First-principles data

Ga5InN6 [P3m1] by WC => computed band gap E_g 0.66 eV
Cr3Si [#225], (110)-plane biaxial strain: +3% by MS2 (remark: doubtful) => magnetic moment 0.50 Bohr magnetons per atom
Cu2TlSe2 [I4/mmm], +2.4% biaxial strain in the (100) plane, other dimensions held by PW91 => computed band gap E_g 0.00 eV
CaOsO2Se [#123], at p = 6 GPa by DFT-PBE => computed band gap E_g 0.00 eV
M'-YTaO4 [P2/c], +1% uniaxial strain along [001] by PET-OMAD-S (machine-learned potential) => elastic strain energy 0.865 meV/atom, uniaxial stress (tension positive) 2.316 GPa
WGe2 [#139], at p = 3 GPa by PW91 => density of states within about 0.2 eV of the Fermi energy 0.270 states/eV per atom, mean magnitude of the group velocity on the Fermi surface 4.648 10⁵ m/s
In2TeSe, sheet by HSE06@PBE (remark: doubtful) => electron affinity (EA) 4.31 eV
LuScNiO4 [#107] by DFT-PBEsol => mass density 7.623 g/cc, mean nearest-neighbor separation 1.927 angstrom, unit-cell parameter a 3.629 angstrom, c-axis length 11.34 angstrom, mean distance between the Lu site and its first-shell neighbors 2.057 angstrom
ferroelectric LiTaO3, uniaxial [11-20] strain of -2% by DFT-PBEsol => computed min. direct gap 3.693 eV; vs lab value: unstrained LiTaO3 (R3c): smallest direct gap 4.9 eV (298 K)
Al6Se5S [#8] by r2SCAN+D3(BJ) => mass density 3.347 g/cc, mean nearest-neighbor separation 2.406 angstrom, unit-cell parameter a 19.26 angstrom, lattice constant b 3.709 angstrom, c-axis length 9.226 angstrom, lattice parameter β (conventional cell) 117.6 °
Fe7Co [#71], (001)-plane biaxial strain: +0.5% by DFT-PBEsol => density of states within about 0.2 eV of the Fermi energy 0.837 states/eV per atom, spin polarization near the Fermi level 34.22 %, largest local magnetic moment (spin contribution) 2.503 μ_B, elastic strain energy 0.678 meV/atom, mean in-plane normal stress in the tension-positive convention 1.946 GPa
cubic CsGeI3 [Pm-3m] by DFT-PBEsol (remark: doubtful: the gap is so narrow that the bands may be inverted) => electron effective mass 0.06 mₑ
GaAl2InO6 [R3] by PET-OMat-S (machine-learned potential) => mean atomic volume 10.1 A^3/atom
Nb3MoRu4 [Pmmm] by LAK (remark: doubtful: it includes the strain energy of another functional's geometry) => formation energy from the elements -0.09 eV atom⁻¹
CuVSiO4 [Cmcm] by PBE+U => formation energy from the elements -2.33 eV atom⁻¹
Cd2ZnSe3 [#44] by HSE06@PBE => computed band gap E_g 1.61 eV; vs lab value: Cd2ZnSe3 (alloy, P63mc): band gap 1.99 eV (295 K, photoluminescence)
WP [#187], (0001)-plane biaxial strain: +1.5% by WC => mean atomic volume 14.7 A^3/atom; vs lab value: unstrained WP (Pnma): volume 14.39 Å³/atom (diffraction)
Lu4AlNbO10 [Cc], +4.5% biaxial strain in the (001) plane, other dimensions held by DFT-PBE => electron effective mass 0.49 mₑ
WMoReS6, sheet, -1.2% uniaxial strain in its plane, at right angles to a shortest lattice vector by DFT-r2SCAN => unit-cell parameter a 3.191 angstrom, lattice constant b 16.59 angstrom, mean nearest-neighbor separation 2.384 angstrom, thickness t measured between outermost atomic centres 3.132 angstrom, shortest W nearest-neighbour distance 2.392 angstrom, largest W–ligand distance in the first coordination shell 2.417 angstrom
Cd2ZnCl6 [P-3m1], +4.5% uniaxial strain along [11-20] by PET-MAD-S 1.6+D3(BJ) (machine-learned potential) => elastic strain energy 5.652 meV/atom, uniaxial stress (tension positive) 1.622 GPa
AgAlNF [P3m1] by PBE+D3(BJ) => unit-cell parameter a 3.510 angstrom, c-axis length 5.838 angstrom, mass density 4.474 g/cc, mean nearest-neighbor separation 1.959 angstrom
HfWO4 [#65], uniaxial [001] strain of -3% by DFT-PBEsol => density of states within about 0.2 eV of the Fermi energy 0.651 states/eV per atom
Ga4PNSb2 [#82] by DFT (LDA) => mass density 5.792 g/cc, mean nearest-neighbor separation 2.184 angstrom, unit-cell parameter a 5.527 angstrom, c-axis length 10.65 angstrom, average distance from the N site to its 4 nearest neighbors 1.978 angstrom
RuNbO4 [#65] by DFT-PBEsol => density of states within about 0.2 eV of the Fermi energy 0.686 states/eV per atom, spin polarization near the Fermi level -16.98 %, largest local magnetic moment (spin contribution) 0.228 μ_B